Simulation summary

revPBE predicts that the neutral copper interstitial (Cu_{i}) in PbGeSi14 (P-42m) (pure-element reservoirs, 32-atom supercell) (remark: doubtful: it includes the strain energy of another functional's geometry) has a formation energy of 1.59 eV. r²SCAN gives a slab cut parallel to the (0001) plane of NbSi2 (thickness ≈ 9 Å, Ta substituted for the outermost Nb) an E_vac − E_F of 4.14 eV. GGA-PBEsol gives a (100) slab of WMoSi4 (Cmmm) (film thickness 4.6 Å) a DOS within ~0.2 eV of E_F of 0.704 states/eV per atom. LDA+SOC gives BaSr2Pt3Sb3 (R32) a DOS within ~0.4 eV of E_F of 0.537 states/eV per atom. GGA-PBEsol predicts that a slab cut parallel to the (010) plane of FeNiB (film thickness ca. 8 Å, Miller indices {100} in the underlying tetragonal lattice, Mn substitution at the outermost Fe positions) has a DOS within ~0.2 eV of E_F of 0.676 states/eV per atom, a spin polarization P close to the Fermi level of -37.37 % and a largest local spin magnetic moment μ_spin of 3.152 Bohr magnetons. WC gives Sn3SiC4 (P-43m) a computed largest energy gap near the Fermi level of 1.616 eV and a computed energy of the lowest unoccupied state relative to the highest occupied state of 1.616 eV. GGA-PBE gives YGa2AlN4 (P2/m) (remark: doubtful) a hole conductivity effective mass (directional harmonic mean) of 0.485 m₀. GGA-PBE predicts that a neutral sulfur vacancy (VS) in sulvanite-type Cu3NbS4 (32 atoms per supercell) has a computed largest energy gap near the Fermi level of 1.171 eV and a computed energy of the lowest unoccupied state relative to the highest occupied state of 1.171 eV. r²SCAN predicts that a neutral S vacancy in a sheet of SnS2 (36-atom cell, Sn-rich) (remark: doubtful: it includes the strain energy of another functional's geometry) has a formation energy of 1.33 eV. r²SCAN predicts that the (11-20) surface of Ge2Sn (P-3m1) (8.4 Å film, hydrogen-capped) has a computed minimum vertical band gap of 1.288 eV. MACE-MPA-0+D3(BJ) (machine-learned potential) predicts that a (001) slab of wolframite InTaO4 (film thickness 5.2 Å) has a γ_surf of 1.38 J/m². r²SCAN gives a (001) slab of HfTiSi4 (C2/m) (film thickness 21.7 Å) an E_vac − E_F of 4.28 eV. r2SCAN+rVV10 predicts that TaTiP2 (P4/mmm) has a computed band gap E_g of 0.00 eV. r2SCAN+D3(BJ)-ATM gives aluminum on the zinc site (AlZn) (site 3 of 4) in MgZn7O8 (Amm2) (on 1 of 14 sublattice sites) (remark: doubtful: it includes the strain energy of another functional's geometry) a substitution energy E_sub of -2.74 eV. GGA-PBEsol predicts that a 2D sheet of TiS3 has an average two-dimensional elastic modulus E_2D of 91.90 N/m. GGA-PBEsol gives RbSnCl3 (P21/m) an electron effective mass of 3.06 m₀. GGA-PBE predicts that the (0001) surface of hcp Co (P63/mmc) (11.9 Å film) has a DOS within ~0.2 eV of E_F of 0.821 states/eV per atom, a spin polarization P close to the Fermi level of -62.31 % and a largest local spin magnetic moment μ_spin of 1.748 Bohr magnetons. WC predicts that Mg3Zn4S3Se4 (Imm2) (remark: doubtful: it includes the strain energy of another functional's geometry) has a ΔE_f of -0.97 eV per atom. vdW-DF-cx gives a 2D sheet of C (R-3m) (2-layer) an E_vac − E_F of 4.45 eV. In experiments on C (graphene, P63/mmc), the work function is 4.34 eV (monolayer, film). r²SCAN predicts that ZrTa3C4 (P21/m) has a DOS within ~0.4 eV of E_F of 0.277 states/eV per atom. rev-vdW-DF2 predicts that a sheet of CuSnO2 (P4mm) (2 layers) has a DOS within ~0.2 eV of E_F of 0.290 states/eV per atom. HSE gives a sheet of TaRhS4 an ionization potential (IP) of 6.45 eV. DFT-LDA predicts that OsCoSb4 (P2/m) has a ΔE_f of -0.14 eV per atom. GGA-PBE gives a (100) slab of AuPS4 (I-4) (film thickness 9.8 Å) an ionization potential (IP) of 5.89 eV. GGA-PBE gives a (11-20) slab of AgAuCd2Sb2 (R3m) (film thickness 7.1 Å) a γ_surf of 0.47 J/m². r²SCAN gives a (001) slab of PtCo2Si6 (Immm) (film thickness 11.5 Å) a DOS within ~0.2 eV of E_F of 0.406 states/eV per atom. PBE0@PBE gives MgZnCl4 (C2/m) a computed band gap E_g of 6.67 eV. DFT-LDA gives a neutral O vacancy (site 3 of 4) in CdMg3O4 (Pm) (32-atom cell, from the pure elements) (remark: doubtful: it includes the strain energy of another functional's geometry) a formation energy of 4.69 eV. r²SCAN gives a neutral Ga vacancy in A15 Nb3Ga (Pm-3n) (32-atom cell) an avg. 1NN radial relaxation around the defect (+ outward, − inward) of -0.015 angstrom and a greatest distance moved by any host atom of 0.143 angstrom. GGA-PBEsol gives a neutral Al vacancy (site 1 of 4) in InGa3Al2P2As4 (P1) (24-atom cell) an avg. 1NN radial relaxation around the defect (+ outward, − inward) of -0.268 angstrom and a greatest distance moved by any host atom of 0.527 angstrom. GGA-PBEsol predicts that SiSe2 (P3121) has a lattice parameter a of 5.978 angstrom, a lattice parameter c of 7.204 angstrom, a density of 4.156 g cm⁻³, a mean distance to the closest neighbouring atom of 2.303 angstrom and an average distance d_avg from Si to the 4 nearest atoms of 2.305 angstrom. In the lab, SiSe2 (Ibam) shows a density of 3.65 g/cm³. optB88-vdW predicts that a 2D sheet of BiI3-type VBr3 (2-layer) has an E_vac − E_F of 5.65 eV.